First-principles data

Li2CdSiO4 in Pmm2 by MACE-MPA-0 (machine-learned potential) -> V/N 9.6 Å³ per atom; vs experimental value: Li2CdSiO4 (Pnma): volume 11.11 Å³/atom (diffraction)
hexagonal zinc selenide by GGA-PBE -> V/N 23.5 Å³ per atom; vs experimental value: volume 22.39 Å³/atom (diffraction)
macedonite (lead titanate) by LAK (remark: doubtful: it relaxed to a cell whose proportions differ from the given one's by over 8%) -> V/N 14.0 Å³ per atom; vs experimental value: volume 12.68 Å³/atom (298 K, diffraction)
rock-salt gallium arsenide by GGA-PBEsol -> V/N 18.6 Å³ per atom; vs experimental value: GaAs (F-43m): volume 22.59 Å³/atom (diffraction)